DFT results

tetragonal Ca₅Ge₃H (I4/mcm) by DFT-PBE -> cell parameter a 7.760 Å, cell length c 14.52 Å, D_calc 3.185 g/cm^3, avg. NN distance rNN 2.577 Å [experiment: a = 7.722, c = 14.66 Å]
HgZnSeTe (P3m1), -1.5% biaxial strain in the (11-20) plane by rev-vdW-DF2 -> theoretical energy gap 0.00 eV
tetragonal hafnium tantalum niobium carbide HfTaNbC₃ (I4mm) by DFT-PBEsol -> atomic volume 11.3 A^3/atom
monoclinic thallium zinc titanium sulfide Tl₂ZnTiS₄ (C2/m) by GLLB-SC (remark: doubtful) -> effective mass of electrons 0.85 mₑ
NiCuAl3 (P3m1) by DFT-PBE -> atomic volume 14.4 A^3/atom
Hf2Ti5N7 (Immm) by DFT-PBEsol -> theoretical energy gap 0.00 eV
hcp rhenium, uniaxial [11̄00] strain of +1.6%, laterally clamped by PET-OMat-S (machine-learned potential) (remark: without LO-TO splitting) -> ω_max(Γ) 114 1/cm
orthorhombic Ti₃HfSi₂Ge₂ (Pmm2) by PET-OMAD-S (machine-learned potential) -> formation enthalpy -0.54 eV/atom
SnPbS2 (Fd-3m) by DFT (r2SCAN) (remark: doubtful: it includes the strain energy of another functional's geometry) -> formation enthalpy -0.52 eV/atom
CdPSe3 (R-3), -2% biaxial strain in the (0001) plane by r²SCAN+D3(BJ) -> elastic strain energy 7.541 meV atom⁻¹, mean in-plane normal stress in the tension-positive convention -2.393 GPa
rhombohedral ordered InP₀.₅As₀.₅ (R3m) by DFT-PBE -> lowest zone-centre optic mode frequency (negative when imaginary) 47.57 1/cm
AuTe2I (Pmma), +1.2% biaxial strain in the (001) plane by PET-OMat-S (machine-learned potential) -> atomic volume 32.6 A^3/atom [experiment: unstrained AuTe2I (Pmma): volume 30.24 Å³/atom (diffraction)]
hexagonal WReS₂Se₂ (P6̄m2), uniaxial strain ε = +2% along [11̄00] by rev-vdW-DF2 (remark: doubtful: it includes the strain energy of another functional's geometry) -> elastic strain energy 0.430 meV atom⁻¹
HfZr3O8 (P-4m2), +0.8% uniaxial strain along [110] by DFT (r2SCAN) -> elastic strain energy 0.897 meV atom⁻¹, applied uniaxial stress (σ > 0 for tension) 3.518 GPa
tetragonal tin magnesium oxide SnMgO₂ (P4mm) by PBE+D3(BJ) -> atomic volume 17.1 A^3/atom
ZrO2 (P42/nmc), +1% biaxial strain in the (110) plane by DFT-PBEsol (remark: without LO-TO splitting) -> ω_max(Γ) 631 1/cm [experiment: unstrained ZrO2 (tetragonal, P42/nmc): highest zone-centre phonon 648 cm⁻¹ (powder, Raman spectroscopy)]